Cu<sub>2</sub>TaO<sub>4</sub> (Ccc2, #37); r²SCAN; formation enthalpy: -1.77 eV/atom
CuTiO<sub>2</sub> (C2/m, #12); r2SCAN+U; formation enthalpy: -2.38 eV/atom
La3MoS6 (P21/c); r2SCAN+rVV10; formation enthalpy: -2.01 eV/atom
ZrOsTe (F-43m, #216); r²SCAN; formation enthalpy: -0.55 eV/atom
Ti<sub>2</sub>Zn<sub>3</sub>Sn (Pmmm, #47); r²SCAN; formation enthalpy: -0.25 eV/atom
BaY<sub>2</sub>WTe<sub>6</sub> (P-3m1, #164); r²SCAN; formation enthalpy: -0.98 eV/atom
Y<sub>2</sub>Ni<sub>2</sub>S<sub>5</sub> (R32, #155); r2SCAN+rVV10; formation enthalpy: -1.46 eV/atom
NiPtS2 (C2/m); r2SCAN+rVV10; formation enthalpy: -0.34 eV/atom
LaPt (P6<sub>3</sub>/mmc, #194); r²SCAN; formation enthalpy: -1.22 eV/atom [expt.: LaPt (Cmcm): formation enthalpy -199 kJ/mol, or -1.03 eV/atom (298 K, high temperature calorimetry)]
Li<sub>2</sub>BeSi<sub>3</sub> (I-42d, #122); r²SCAN; formation enthalpy: -0.04 eV/atom
GaS<sub>2</sub> (C222, #21); r2SCAN+rVV10; formation enthalpy: -0.60 eV/atom
CuCoF<sub>3</sub> (P2<sub>1</sub>/m, #11); r2SCAN+U; formation enthalpy: -1.86 eV/atom
NbVO4F2 (P1); r2SCAN+rVV10; formation enthalpy: -2.87 eV/atom
Sc<sub>12</sub>Co<sub>7</sub>B<sub>16</sub> (P6/mmm, #191); r²SCAN; formation enthalpy: -0.63 eV/atom
rubidium auride (RbAu) (Pm-3m, #221); r²SCAN; formation enthalpy: -0.31 eV/atom
PtGeO<sub>3</sub> (Pnma, #62); r²SCAN; formation enthalpy: -1.04 eV/atom
InAlNbSe<sub>5</sub> (P-1, #2); r2SCAN+rVV10; formation enthalpy: -0.80 eV/atom
Pt<sub>2</sub>SnVSe<sub>6</sub> (P6<sub>3</sub>/mcm, #193); r2SCAN+rVV10; formation enthalpy: -0.43 eV/atom
La<sub>2</sub>CoTiAsN<sub>3</sub> (P4/nmm, #129); r²SCAN; formation enthalpy: -1.48 eV/atom
A15 Nb3Al (Pm-3n); r²SCAN; formation enthalpy: -0.22 eV/atom [expt.: formation enthalpy -77 kJ/mol (powder, 298 K, Knudsen effusion vapour pressure)]
white tin (tin), spin-unpolarized; r2SCAN+rVV10; formation enthalpy: 0.07 eV/atom [expt.: Sn (grey tin, Fd-3m): formation enthalpy -2.09 kJ/mol (298 K, relative to white tin)]
Ba<sub>3</sub>Mo<sub>2</sub>As<sub>4</sub> (Cm, #8); r²SCAN; formation enthalpy: -0.91 eV/atom
BaHgIn2Te4 (P4/nbm); r2SCAN+rVV10; formation enthalpy: -0.83 eV/atom
Sc2TiSb2S8 (C2/m); HSE06+D3; formation enthalpy: -1.25 eV/atom
La3Y2Si5 (P63/mmc); r²SCAN; formation enthalpy: -0.56 eV/atom
Bi<sub>5</sub>Mn<sub>7</sub>O<sub>18</sub> (P-1, #2); r²SCAN; formation enthalpy: -1.69 eV/atom
Sr<sub>3</sub>Y<sub>2</sub>Sb<sub>4</sub> (C2/c, #15); r²SCAN; formation enthalpy: -1.32 eV/atom
LaTbMgAl (F-43m); r²SCAN; formation enthalpy: -0.29 eV/atom
LaYTiO<sub>5</sub> (Pnma, #62); r²SCAN; formation enthalpy: -3.70 eV/atom
KNaNpO<sub>3</sub> (C2/m, #12); r²SCAN; formation enthalpy: -2.65 eV/atom
Na<sub>4</sub>Fe<sub>2</sub>Mo<sub>3</sub>O<sub>14</sub> (R3m, #160); r2SCAN+U; formation enthalpy: -1.98 eV/atom
Fe<sub>2</sub>Rh<sub>3</sub>Si (P2/m, #10); r²SCAN; formation enthalpy: -0.48 eV/atom